Crystal, Space group, System, Functional, Remark, Result, observed
wurtzite gallium nitride, -, ε_biax = -2% in the (10-10) plane, r2SCAN, -, lattice constant c 5.090 Å; density 6.247 g/cm³; mean distance to the nearest neighbour 1.932 Å; shortest distance from Ga to its first shell of neighbours 1.932 Å; longest distance from Ga to its first shell of neighbours 1.940 Å; strain normal to the (10-10) plane 1.341 %, "unstrained GaN (hexagonal, P63mc): density 6.1 g/cm³ (293 K); unstrained GaN (α, P63mc): a = 3.189, c = 5.184 Å"
tetragonal silicon disulfide, I-42d, ε_biax = -1.6% in the (100) plane, r2SCAN, -, lattice constant c 8.555 Å; density 2.349 g/cm³; mean distance to the nearest neighbour 2.130 Å; shortest distance from Si to its first shell of neighbours 2.129 Å; longest distance from Si to its first shell of neighbours 2.134 Å; strain normal to the (100) plane 0.752 %, "unstrained SiS2 (I-42d): a = 5.42, c = 8.718 Å (diffraction); unstrained SiS2 (Ibam): density 2020 kg/m³ (298 K)"
hexagonal rubidium cadmium chloride (RbCdCl3), P6_3/mmc, ε_biax = -0.75% in the (10-10) plane, HSE06, -, lattice constant c 6.512 Å; density 3.376 g/cm³; mean distance to the nearest neighbour 2.832 Å; shortest distance from Cl to its first shell of neighbours 2.633 Å; longest distance from Cl to its first shell of neighbours 2.638 Å; strain normal to the (10-10) plane 0.465 %, -
tetragonal SbNO, P-4, -, r2SCAN, doubtful: two programs disagree under PBEsol, lattice constant c 7.046 Å, -
tetragonal Rb2ZnGeSe4, I-42m, ε_biax = -2% in the (100) plane, r2SCAN, -, lattice constant c 6.490 Å; density 4.688 g/cm³; mean distance to the nearest neighbour 2.609 Å; shortest distance from Zn to its first shell of neighbours 2.495 Å; longest distance from Zn to its first shell of neighbours 2.495 Å; strain normal to the (100) plane 1.158 %, -
MnPtF6, R-3, +1% uniaxial strain along [11-20], HSE06, -, lattice constant c 13.94 Å; density 5.253 g/cm³; mean distance to the nearest neighbour 1.955 Å; shortest distance from Pt to its first shell of neighbours 1.934 Å; longest distance from Pt to its first shell of neighbours 1.934 Å, "unstrained MnPtF6 (LiSbF6 type, R-3): density 5.64 g/cm³ (powder); unstrained MnPtF6 (R-3): a = 5.09, c = 14.23 Å (diffraction)"
tetragonal InBSb2, P-4m2, -1% [100] uniaxial strain, r2SCAN, -, lattice constant c 12.30 Å; density 5.962 g/cm³; mean distance to the nearest neighbour 2.517 Å; shortest distance from B to its first shell of neighbours 2.373 Å; longest distance from B to its first shell of neighbours 2.393 Å; mean transverse strain 0.267 %, -
PbSnS2, Pmmn, -, r2SCAN, doubtful, lattice constant c 8.596 Å, -
NaLiTeO4, I-4, -, HSE06, doubtful: two programs disagree under PBEsol, lattice constant c 8.108 Å, -
rhombohedral CrSbF6, R-3, -, HSE06, -, lattice constant c 14.20 Å; density 3.642 g/cm³; mean distance to the nearest neighbour 1.949 Å; shortest distance from Sb to its first shell of neighbours 2.192 Å; longest distance from Sb to its first shell of neighbours 2.192 Å, -
tetragonal BaSr3Ni4Si4, I4mm, ε_biax = +0.75% in the (100) plane, r2SCAN, -, lattice constant c 18.27 Å; density 4.178 g/cm³; mean distance to the nearest neighbour 2.599 Å; shortest distance from Ni to its first shell of neighbours 2.271 Å; longest distance from Ni to its first shell of neighbours 2.286 Å; strain normal to the (100) plane -0.362 %, -
triclinic In2P2S2Te5Se, P1, -, r2SCAN, doubtful: two programs disagree under PBEsol, lattice constant c 8.766 Å, -